When PdGa (P213) is calculated with r²SCAN, the formation energy per atom is -0.66 eV/atom. Experimentally, it has a formation enthalpy of -143 kJ/mol (give or take 0.024, by high-temperature direct synthesis calorimetry). We ran r²SCAN on Cu6TiO8 (I422) and found that its mass per unit volume is 5.01 g/cm³, its ΔE vs. competing phases is 102 meV/atom and its atomization energy per atom is 4.56 eV/atom. We ran r²SCAN+rVV10 on Sc2CBi (P63/mmc) and found that its B0 is 100 GPa. When Mg3Zr2O7 (I4/mmm) is calculated with HSE06, the calculated direct gap Eg^dir is 2.53 eV and the calculated band gap in the presence of spin-orbit coupling is 2.02 eV. When SrAu2O4 (I41/a) is calculated with HSE06, the calculated direct gap Eg^dir is 3.27 eV and the calculated band gap in the presence of spin-orbit coupling is 3.14 eV. We ran r²SCAN on N_i in Ba5Ga6O14 (Cmc21) (remark: with one O atom pushed out of its site) and found that its Eb of one added N atom is -2.60 eV and its relaxation volume Ω_rel of an interstitial nitrogen atom is 9.0 Å3. We ran r²SCAN on the (110) facet of MgTiAu2 (Fm-3m) and found that its adsorption energy of intact CH4 (r²SCAN) is -0.22 eV. We ran r²SCAN on Pt31AuS32 (Immm) and found that its atomic volume is 18.8 Å^3/atom. We ran r²SCAN on the (112) facet of ordered InAs0.5P0.5 (P-4m2) (remark: on (112), C next to In, H to P) and found that its r2SCAN CH4* dissociation barrier is 1.68 eV, its energy barrier for dissociating gaseous CH4 on the surface (r²SCAN) is 1.578 eV, its r2SCAN dissociative adsorption energy of CH4 (adjacent fragments) is 0.22 eV and its transition-state (TS) energy for CH4 splitting at the r2SCAN level is 1.58 eV. We ran r²SCAN on a neutral Zr vacancy in Zr3Ge (P42/n) and found that its vacancy-induced change in total magnetic moment is 0.20 μ_B. When ordered Hf0.5Zr0.5Ru (Fm-3m) is calculated with r²SCAN, quasi-harmonic to first order, the r2SCAN-calculated average linear thermal expansivity at room temperature is 6.2 ppm/K, the mean αL (r²SCAN, 300–1000 K) is 6.5 ppm/K, the r2SCAN-calculated mean Grüneisen constant at room temperature is 1.60 and the (∂P/∂T)_V at room temperature (r2SCAN) is 3.68 MPa/K. When popovite (Cu5O2(AsO4)2) is calculated with r²SCAN+U, the formation energy per atom is -1.08 eV/atom. When BiScS3 (Pnma) is calculated with HSE06 with spin-orbit coupling, the calculated band-gap energy is 1.80 eV. When Tl3V5O14 (P31m) is calculated with HSE06, the calculated direct gap Eg^dir is 2.94 eV. We ran r²SCAN on ordered Ga2Sn0.25Si1.75O7 (P1) and found that its mass per unit volume is 4.44 g/cm³, its ΔE vs. competing phases is 69 meV/atom and its atomization energy per atom is 5.59 eV/atom. When SrLaScTiO6 (Pc) (non-spin-polarized) is calculated with r²SCAN, the atomic volume is 12.6 Å^3/atom.